1. Hg3Bi2I2 (space group P-1): HSE06+D3(BJ) mean atomic volume 36.1 Å³ per atom
2. TlSe-type InGaTe2 (space group I4/mcm): HSE06 mean atomic volume 30.7 Å³ per atom
3. Zr2VB4 (space group Immm): PBEsol mean atomic volume 10.8 Å³ per atom
4. InSbS3 (space group Cmc21): MACE-MPA-0+D3(BJ) (machine-learned potential) mean atomic volume 23.8 Å³ per atom
5. TiAgAu (space group I4mm): BEEF-vdW mean atomic volume 17.6 Å³ per atom
6. TiCd2Sn (space group P4/mmm): LAK mean atomic volume 21.4 Å³ per atom
7. In3GaSe2S2 (space group R3m), -1% biaxial strain in the (0001) plane: PBEsol+D3 mean atomic volume 25.1 Å³ per atom
8. RbScGeBr3Cl3 (space group P1): PET-OMat-S (machine-learned potential) mean atomic volume 35.1 Å³ per atom
9. Ta5Pd2 (space group I4/mmm): SOGGA mean atomic volume 16.6 Å³ per atom
10. In4BP2As3 (space group R3m): PET-OMat-S (machine-learned potential) mean atomic volume 25.2 Å³ per atom
11. CdAlPS (space group R3m): PBEsol mean atomic volume 22.2 Å³ per atom
12. ErCoAg (space group Imma): PET-OMat-S (machine-learned potential) mean atomic volume 17.9 Å³ per atom
13. Cr2MoVN4 (space group P3m1), (0001) plane strained biaxially by +1.6%: TM mean atomic volume 8.9 Å³ per atom
14. In5Ga2P5As2 (space group R3m), (0001) plane strained biaxially by +1.5%: PBEsol mean atomic volume 25.1 Å³ per atom
15. B2 RhGa (space group Pm-3m): SOGGA11 mean atomic volume 14.1 Å³ per atom; vs experiment: volume = 13.55 Å³/atom (diffraction)
16. Na2CaHfTe4 (space group P2/m), at p = 4 GPa: r²SCAN mean atomic volume 27.6 Å³ per atom
17. CdHg3ZnSe5 (space group R3m): AM05 mean atomic volume 27.8 Å³ per atom
18. Sb2O5 (space group C2/c): r²SCAN mean atomic volume 11.5 Å³ per atom; vs experiment: volume = 11.37 Å³/atom (diffraction)
19. HfZr2N (space group C2): r²SCAN mean atomic volume 18.0 Å³ per atom
20. Ti2Sn3S4Se6 (space group P3m1): r²SCAN+D3(BJ) mean atomic volume 23.4 Å³ per atom
21. SrZnSi3 (space group I4mm): r²SCAN mean atomic volume 19.3 Å³ per atom
22. half-Heusler TiPtGe (space group F-43m): LDA mean atomic volume 17.0 Å³ per atom
23. SnGe3S2Se2 (space group R3m), at p = 1.5 GPa: r²SCAN mean atomic volume 22.5 Å³ per atom
24. Ga4Te3Se (space group Pm): rVV10 mean atomic volume 30.2 Å³ per atom
25. H-phase Ti2AlN, +2% [1-100] uniaxial strain: r²SCAN mean atomic volume 13.2 Å³ per atom
26. HfNi2Si2 (space group I4/mmm): r²SCAN+rVV10 mean atomic volume 13.2 Å³ per atom
27. RaSrBr4 (space group R-3m): PET-MAD-S 1.6 (machine-learned potential) mean atomic volume 37.5 Å³ per atom
28. TaW2Ru (space group C2/m): r²SCAN+rVV10+SOC mean atomic volume 15.7 Å³ per atom
29. In4GaP4Bi (space group Imm2): HSE06 mean atomic volume 26.7 Å³ per atom
30. InAl3PAs3 (space group Pmm2): PBEsol mean atomic volume 23.4 Å³ per atom
31. B3P2Sb (space group P3m1), +0.75% biaxial strain in the (0001) plane: PBEsol mean atomic volume 13.7 Å³ per atom
32. 3R-NbSe2 (space group R3m): rVV10 mean atomic volume 22.8 Å³ per atom; vs experiment: volume = 21.62 Å³/atom (diffraction)